crystal & space group & case & theory & remark & result & expt. \\
\hline
monoclinic S$_2$Se$_4$Zr$_3$ & C2/m & - & MACE-MPA-0+D3(BJ) (machine-learned potential) & - & shear modulus (Hill average) 25.48 GPa; Young's modulus (Hill average) 62.03 GPa; Poisson's ratio (Hill average) 0.217 & - \\
tetragonal AlBa$_2$O$_6$Ta & P4/mmm & - & r2SCAN & - & shear modulus (Hill average) 117.5 GPa; Young's modulus (Hill average) 287.8 GPa; elastic constant C11 342.0 GPa; elastic constant C12 110.9 GPa; elastic constant C13 110.7 GPa & - \\
hexagonal CGe$_3$ & P$\bar{6}$m2 & - & MACE-MPA-0 (machine-learned potential) & - & shear modulus (Hill average) 29.53 GPa; Young's modulus (Hill average) 75.50 GPa; elastic constant C11 88.89 GPa; elastic constant C12 28.90 GPa; elastic constant C13 38.79 GPa; elastic constant C33 132.7 GPa & - \\
cubic CsF$_6$GeNa & F$\bar{4}$3m & - & PET-MAD-S 1.6 (machine-learned potential) & - & shear modulus (Hill average) 11.01 GPa; Young's modulus (Hill average) 29.35 GPa; elastic constant C11 38.39 GPa; elastic constant C12 24.84 GPa; elastic constant C44 15.24 GPa; Poisson's ratio (Hill average) 0.333 & - \\
Sr2TiSnO6 & Fm-3m & - & PBE & - & shear modulus (Hill average) 92.37 GPa; Young's modulus (Hill average) 231.3 GPa; elastic constant C11 286.6 GPa; elastic constant C12 89.81 GPa; elastic constant C44 88.57 GPa & - \\
rhombohedral ordered Ga$_{0.5}$Al$_{0.125}$In$_{0.375}$Sb & R3m & - & LDA & doubtful & shear modulus (Hill average) 19.34 GPa; Young's modulus (Hill average) 51.53 GPa; elastic constant C11 76.03 GPa; elastic constant C12 48.36 GPa; elastic constant C13 28.64 GPa; elastic constant C33 98.29 GPa & - \\
rhombohedral Nb$_3$O$_6$Sr & R3m & - & MACE-MPA-0 (machine-learned potential) & - & shear modulus (Hill average) 30.81 GPa; Young's modulus (Hill average) 86.33 GPa; elastic constant C11 248.1 GPa; elastic constant C12 119.7 GPa; elastic constant C13 83.89 GPa; elastic constant C33 243.1 GPa & - \\
trigonal ordered Cd$_{0.5}$Hg$_{0.25}$Zn$_{0.25}$Te & P3m1 & - & SevenNet-0 (machine-learned potential) & - & shear modulus (Hill average) 10.31 GPa; Young's modulus (Hill average) 28.19 GPa; elastic constant C11 48.70 GPa; elastic constant C12 30.33 GPa; elastic constant C13 25.48 GPa; elastic constant C33 58.37 GPa & - \\
tetragonal ordered InSb$_{0.5}$As$_{0.5}$ & P$\bar{4}$m2 & - & PBE & - & shear modulus (Hill average) 21.62 GPa; Young's modulus (Hill average) 55.35 GPa; elastic constant C11 75.09 GPa; elastic constant C12 18.83 GPa; elastic constant C13 32.02 GPa; elastic constant C33 61.32 GPa & - \\
ZrNiSn & F-43m & on the lattice of ZrPtSn & PBEsol & - & shear modulus (Hill average) 56.25 GPa; Young's modulus (Hill average) 133.7 GPa; elastic constant C11 152.9 GPa; elastic constant C12 30.76 GPa; elastic constant C44 53.25 GPa & unstrained ZrNiSn (half-Heusler, F-43m): shear modulus 85 GPa (isotropic polycrystal, printed as c44, RUS), Young's modulus 214 GPa (polycrystal, RUS) \\
tetragonal Ge$_2$PdSrZn & I$\bar{4}$m2 & - & PET-OMat-S (machine-learned potential) & - & shear modulus (Hill average) 29.05 GPa; Young's modulus (Hill average) 75.85 GPa; elastic constant C11 107.4 GPa; elastic constant C12 25.91 GPa; elastic constant C13 54.78 GPa; elastic constant C33 105.9 GPa & - \\
zinc-blende GaAs & F-43m & - & RPBE & - & shear modulus (Hill average) 40.34 GPa; Young's modulus (Hill average) 98.91 GPa; elastic constant C44 50.77 GPa; transverse speed of sound in a polycrystal 2.901 km/s; elastic Debye temperature 326.8 K & shear modulus 46.6 GPa, Young's modulus 116 GPa, C44 59.4 GPa (zinc blende), transverse speed of sound 3.35 km/s (300 K), Debye temperature 344 K (0 K) \\
rock-salt CdS & Fm$\bar{3}$m & - & MACE-MPA-0 (machine-learned potential) & - & shear modulus (Hill average) 30.65 GPa; Young's modulus (Hill average) 80.40 GPa; elastic constant C11 113.3 GPa; elastic constant C12 50.06 GPa; elastic constant C44 30.01 GPa; Poisson's ratio (Hill average) 0.312 & CdS (P63mc): Young's modulus 45 GPa; CdS (hexagonal, P63mc): shear modulus 15 GPa (293 K, polycrystal average from single-crystal data), Poisson's ratio 0.38 (polycrystal, 293 K) \\
tetragonal InRbS$_2$ & I4/mcm & - & MACE-MPA-0 (machine-learned potential) & - & shear modulus (Hill average) 11.69 GPa; Young's modulus (Hill average) 29.77 GPa; elastic constant C11 38.11 GPa; elastic constant C12 11.95 GPa; elastic constant C13 4.42 GPa; elastic constant C33 87.84 GPa & - \\
WMoTe4 & P-6m2 & - & MACE-MPA-0+D3(BJ) (machine-learned potential) & - & shear modulus (Hill average) 28.24 GPa; Young's modulus (Hill average) 70.70 GPa; elastic constant C11 141.5 GPa; elastic constant C12 47.71 GPa; elastic constant C13 13.43 GPa; elastic constant C33 54.79 GPa & - \\
cubic perovskite SrNbO3 & Pm-3m & - & PBEsol & - & shear modulus (Hill average) 85.71 GPa; Young's modulus (Hill average) 223.5 GPa; elastic constant C11 376.6 GPa; elastic constant C12 96.45 GPa; elastic constant C44 61.01 GPa; Poisson's ratio (Hill average) 0.304 & - \\
hexagonal InMo$_3$S$_3$ & P6$_3$/m & - & r2SCAN & - & shear modulus (Hill average) 19.95 GPa; Young's modulus (Hill average) 51.45 GPa; elastic constant C11 35.76 GPa; elastic constant C12 20.17 GPa; elastic constant C13 20.60 GPa; elastic constant C33 288.4 GPa & - \\
Al2PAs & Pmn21 & - & GFN1-xTB (tight binding) & - & shear modulus (Hill average) 33.15 GPa; Young's modulus (Hill average) 85.69 GPa; Poisson's ratio (Hill average) 0.292; Vickers hardness (empirical estimate) 5.006 GPa; longitudinal speed of sound in a polycrystal 6.041 km/s; transverse speed of sound in a polycrystal 3.272 km/s & - \\
B1 MgO & - & - & r2SCAN & - & shear modulus (Hill average) 138.2 GPa; Young's modulus (Hill average) 326.6 GPa; elastic constant C11 321.1 GPa; elastic constant C12 96.33 GPa; elastic constant C44 158.6 GPa & shear modulus 131 GPa, Young's modulus 310 GPa (NaCl type, polycrystal), C11 294 GPa (cubic), C12 95.36 GPa (single crystal, 298 K), C44 155 GPa (periclase, single crystal, 298 K, adiabatic) \\
cubic AgAlCo$_2$ & Fm$\bar{3}$m & - & PET-OMat-S (machine-learned potential) & - & shear modulus (Hill average) 40.00 GPa; Young's modulus (Hill average) 110.2 GPa; elastic constant C11 164.5 GPa; elastic constant C12 142.7 GPa; elastic constant C44 87.80 GPa; Poisson's ratio (Hill average) 0.378 & - \\
trigonal InN$_3$ScY & P3m1 & - & PBEsol & - & shear modulus (Hill average) 106.0 GPa; Young's modulus (Hill average) 267.0 GPa; elastic constant C11 355.0 GPa; elastic constant C12 112.6 GPa; elastic constant C13 97.70 GPa & - \\
hexagonal ordered WSe$_{0.5}$Te$_{1.5}$ & P$\bar{6}$m2 & - & LDA & - & shear modulus (Hill average) 43.87 GPa; Young's modulus (Hill average) 104.8 GPa; elastic constant C11 170.2 GPa; elastic constant C12 32.94 GPa; elastic constant C13 19.49 GPa & - \\
CaSc2FeO6 & R-3 & - & MACE-MPA-0 (machine-learned potential) & - & shear modulus (Hill average) 47.62 GPa; Young's modulus (Hill average) 118.2 GPa; elastic constant C11 218.4 GPa; elastic constant C12 77.14 GPa; elastic constant C13 9.41 GPa; elastic constant C33 115.2 GPa & - \\
cubic AgNbRu$_2$ & Fm$\bar{3}$m & - & PET-MAD-S 1.6 (machine-learned potential) & - & shear modulus (Hill average) 59.70 GPa; Young's modulus (Hill average) 163.6 GPa; elastic constant C11 249.3 GPa; elastic constant C12 190.1 GPa; elastic constant C44 95.14 GPa; Poisson's ratio (Hill average) 0.370 & - \\
tetragonal CN$_2$Nb$_2$Ta & I4mm & - & SevenNet-l3i5 (machine-learned potential) & - & shear modulus (Hill average) 107.3 GPa; Young's modulus (Hill average) 285.0 GPa; elastic constant C11 437.9 GPa; elastic constant C12 274.2 GPa; elastic constant C13 166.0 GPa; elastic constant C33 421.9 GPa & - \\
SnSi5Ge6 & C2 & - & SevenNet-l3i5 (machine-learned potential) & - & shear modulus (Hill average) 33.69 GPa; Young's modulus (Hill average) 87.34 GPa; Poisson's ratio (Hill average) 0.296; Vickers hardness (empirical estimate) 5.088 GPa; longitudinal speed of sound in a polycrystal 5.267 km/s; transverse speed of sound in a polycrystal 2.835 km/s & - \\
tetragonal AsBaCd$_2$P & P4mm & in the unit cell of BaCa$_2$PAs & PET-OMat-S+D3(BJ) (machine-learned potential) & - & shear modulus (Hill average) 6.40 GPa; Young's modulus (Hill average) 16.81 GPa; elastic constant C11 20.80 GPa; elastic constant C12 6.86 GPa; elastic constant C13 14.55 GPa; elastic constant C33 30.95 GPa & - \\
Sn3N4 & I-43d & - & PET-MAD-S 1.6 (machine-learned potential) & - & shear modulus (Hill average) 44.52 GPa; Young's modulus (Hill average) 115.5 GPa; elastic constant C11 121.0 GPa; elastic constant C12 82.20 GPa; elastic constant C44 76.84 GPa; Poisson's ratio (Hill average) 0.298 & Sn3N4 (γ, spinel, Fd-3m): shear modulus 64 GPa (nanoindentation) \\
Li2SbNbO6 & R-3 & - & MACE-MPA-0+D3(BJ) (machine-learned potential) & - & shear modulus (Hill average) 93.56 GPa; Young's modulus (Hill average) 230.0 GPa; elastic constant C11 265.4 GPa; elastic constant C12 63.44 GPa; elastic constant C13 93.90 GPa; elastic constant C33 240.7 GPa & - \\
trigonal ordered Sn$_{0.25}$Ge$_{0.5625}$Si$_{0.1875}$ & P3m1 & - & PET-MAD-S 1.6 (machine-learned potential) & - & shear modulus (Hill average) 31.20 GPa; Young's modulus (Hill average) 79.23 GPa; elastic constant C11 98.11 GPa; elastic constant C12 37.12 GPa; elastic constant C13 30.69 GPa; elastic constant C33 124.8 GPa & - \\
L10 FeNi & - & - & MEAM (force field) & - & shear modulus (Hill average) 70.91 GPa; Young's modulus (Hill average) 188.0 GPa; elastic constant C11 332.9 GPa; elastic constant C12 90.91 GPa; elastic constant C13 111.0 GPa; elastic constant C33 325.6 GPa & - \\
orthorhombic ordered NiGe$_{0.5}$Si$_{0.5}$ & Pmc2$_1$ & - & SevenNet-l3i5 (machine-learned potential) & - & shear modulus (Hill average) 49.45 GPa; Young's modulus (Hill average) 134.8 GPa & - \\